When Nb2ZrSeTe5 [P3m1] is calculated with LDA, the theoretical band gap E<sub>g</sub> is 0.00 eV. When Cd6STeSe4 [C2/m] is calculated with PBEsol, the theoretical band gap E<sub>g</sub> is 0.00 eV. We ran GW (G0W0 from HSE06) on MgAgAlSe3 [Cm] (-1% uniaxial strain along [010]) and found that its theoretical band gap E<sub>g</sub> is 2.39 eV. When PbFCl-type CaFCl (under biaxial strain of -2.4% in the (001) plane) is calculated with HSE06, the theoretical band gap E<sub>g</sub> is 7.29 eV. When cubic UNiCu<sub>4</sub> [F-43m] is calculated with HSE06, the theoretical band gap E<sub>g</sub> is 0.54 eV. We ran HISS on orthorhombic In<sub>7</sub>Pb<sub>5</sub> [Pmm2] (under biaxial strain of +1.5% in the (001) plane) and found that its theoretical band gap E<sub>g</sub> is 0.00 eV. We ran r2SCAN on monoclinic ordered Ge<sub>0.5</sub>Sn<sub>0.5</sub>O<sub>2</sub> [C2] (2.5 GPa) and found that its theoretical band gap E<sub>g</sub> is 2.01 eV. We ran HSE03 on cubic PdSe<sub>2</sub> and found that its theoretical band gap E<sub>g</sub> is 0.00 eV. Measurements on PdSe2 (layered pentagonal, Pbca) find a band gap of 0.49 eV (300 K, photoconductor spectral response).